InBi (No. 129) was studied in PBEsol, where its cell length a equals 4.884 angstrom, its cell parameter along the c axis equals 4.910 angstrom, its crystallographic density D_x equals 9.179 g cm⁻³, its ⟨d_NN⟩ equals 3.113 angstrom, its minimum first-shell distance around In equals 3.113 angstrom and its longest In bond length in the first coordination shell equals 3.853 angstrom. Experiment gives it a = 5.01 Å (tetragonal P4/nmm, powder XRD refinement). Within PBEsol, GeSi₄ (No. 44) is found to have a m_e* of 0.27 m₀. Sr₂NaAuO₄ (No. 123) was studied in PBEsol (remark: without LO-TO splitting), where its top zone-centre optical mode equals 652 1/cm. Within HSE06, Pd₇Sn₃ (No. 12) is found to have a DOS within ~0.2 eV of E_F of 0.329 states/eV per atom. Within rVV10, C₂H₆Cl₅TaTe (No. 36) is found to have a computed lowest direct bandgap of 1.671 eV. Within HSE06, InGaTe₂ (No. 23) (at 0.5 GPa) is found to have a computed lowest direct bandgap of 0.395 eV. Within SevenNet-l3i5 (machine-learned potential), GeBi₂Se₂Te₂ (No. 166) (remark: doubtful: it relaxed to a cell whose proportions differ from the given one's by over 8%; without LO-TO splitting) is found to have a top zone-centre optical mode of 163 1/cm. KRb₅Cu₂Br₄ (No. 12) was studied in PET-MAD-S 1.6 (machine-learned potential), where its lowest ω_opt(Γ) (< 0 if imaginary) equals 39.75 1/cm. Within HSE06, Zn₃Al₂S₅Se (No. 146) (+1% biaxial strain in the (0001) plane) is found to have a threshold energy for strong absorption (10 per micrometer) of 4.628 eV, a R at 589 nm of 15.10 %, a 589 nm refractive index of 2.271, an imaginary refractive index (589 nm) of 0.000, a 193 nm refractive index of 2.990 and an imaginary refractive index (193 nm) of 1.446. NbW2Pt2Al4 (C222) (at 8 GPa) was studied in HSE06, where its computed energy gap equals 0.00 eV. BaPdGa (No. 14) was studied in PBEsol (remark: without LO-TO splitting), where its top zone-centre optical mode equals 240 1/cm. AgCu2ZrSe4 (I-42m) was studied in SevenNet-l3i5 (machine-learned potential), where its G_VRH equals 11.21 GPa, its VRH Young's modulus equals 31.39 GPa, its C11 equals 57.14 GPa, its C12 equals 45.93 GPa, its C13 equals 49.46 GPa and its C33 equals 73.40 GPa. Ti₄FeC₂N₃ (No. 160) was studied in GFN1-xTB (tight binding), where its atomic volume equals 8.6 A^3/atom. Li₃BrI₂ (No. 44) was studied in r2SCAN, where its computed lowest direct bandgap equals 4.973 eV. B₂SbAs (No. 8) was studied in PET-OMat-S (machine-learned potential), where its atomic volume equals 16.2 A^3/atom. Within PBEsol, CdHgSe₂ (No. 122) is found to have a bulk modulus B_0 of 52 GPa.